Nb6CoCu in No. 200, +1.6% strain along [001], no Poisson relaxation
functional: revTPSS
density of states within about 0.2 eV of the Fermi level: 0.971 states/eV per atom

CaZnF4 in No. 65
functional: PBE0
computed band gap: 8.15 eV

SnGe2Si3N8 in No. 6, +1% uniaxial strain parallel to [010]
functional: PBE
lattice constant a: 7.844 Å
lattice constant b: 3.098 Å
lattice constant c: 7.986 Å
density: 4.461 g/cm³
mean distance to the nearest neighbour: 1.794 Å
shortest distance from Sn to its first shell of neighbours: 1.978 Å

BaFe2TiO6 in No. 146, +2% uniaxial strain parallel to [0001]
functional: PBEsol
hole mass (harmonic mean over directions): 1.618 m_e
largest spin moment on one atom: 3.626 μB
energy relative to the unstrained cell: 2.320 meV/atom
uniaxial stress, positive in tension: 3.416 GPa

CdMgTe2 in No. 156
functional: PBEsol
density: 4.809 g/cm³
mean distance to the nearest neighbour: 2.796 Å
lattice constant a: 4.576 Å
lattice constant c: 7.462 Å
mean distance from the Mg site to its 4 nearest neighbours: 2.789 Å

Cd4ZnS3Se2 in R3m
functional: r2SCAN
computed smallest direct gap: 1.047 eV

SrAl2SnO6 in No. 123
functional: TPSS
density of states within about 0.2 eV of the Fermi level: 0.210 states/eV per atom

ZnCdSnO3 in No. 99
functional: HSE06
computed band gap: 0.60 eV

LiCuVF6 in No. 150
functional: PBE+U
computed gap between filled and empty bands at the mesh's k-points, which can be wider than the band gap (0 if under 0.1 eV): 0.00 eV

Al6P2As3Sb in No. 8
functional: GFN1-xTB (tight binding)
volume: 22.0 Å³ per atom

Mo4S5Te3 in Pm, +1% uniaxial strain along [010]
functional: PBE+D3(BJ)
volume: 19.9 Å³ per atom

MoSi2-type Cr2Al
functional: LDA
density of states within about 0.2 eV of the Fermi level: 0.858 states/eV per atom
mean Fermi velocity: 2.747 10⁵ m/s

MgZn3O4 in No. 8
functional: rigid-ion Morse (force field)
energy relative to the Pc order: -0.055 meV/atom

SnBr4 in No. 14, at p = 4 GPa
functional: rev-vdW-DF2
mean electron mass: 0.39 electron masses

NiPt in No. 187
functional: PBEsol
volume: 13.1 Å³ per atom

HfZr3O8 in No. 6
functional: PBE
mean electron mass: 1.77 electron masses

CdZn3S4 in No. 8, at p = 12 GPa
functional: HSE06@PBE
computed band gap: 3.24 eV
experimental value: Cd0.25Zn0.75S (alloy, P63mc): band gap 3.2 eV (film, optical absorption)

Rb2SnI6 in Fm-3m, +2.4% biaxial strain in the (001) plane
functional: PBE
energy relative to the unstrained cell: 1.341 meV/atom
mean in-plane stress, positive in tension: 0.183 GPa

ZnSnO3 in No. 72
functional: PBE
remark: doubtful
hole mass (harmonic mean over directions): 2.605 m_e

CoNiSn4 in No. 166
functional: LDA
computed band gap: 0.00 eV

In6Se7 in P21/m
functional: r2SCAN
shortest distance from Se to its first shell of neighbours: 2.655 Å
longest distance from Se to its first shell of neighbours: 3.156 Å

HfZrN2 in No. 187
functional: r2SCAN
density of states within about 0.2 eV of the Fermi level: 0.255 states/eV per atom
mean Fermi velocity: 4.693 10⁵ m/s

Au3Ag in No. 221, at the lattice parameters of Au3Zn
functional: LDA
longitudinal speed of sound in a polycrystal: 3.889 km/s
transverse speed of sound in a polycrystal: 1.548 km/s
elastic Debye temperature: 207.4 K

CdMg3SeTe3 in No. 25
functional: HSE06
computed band gap: 2.58 eV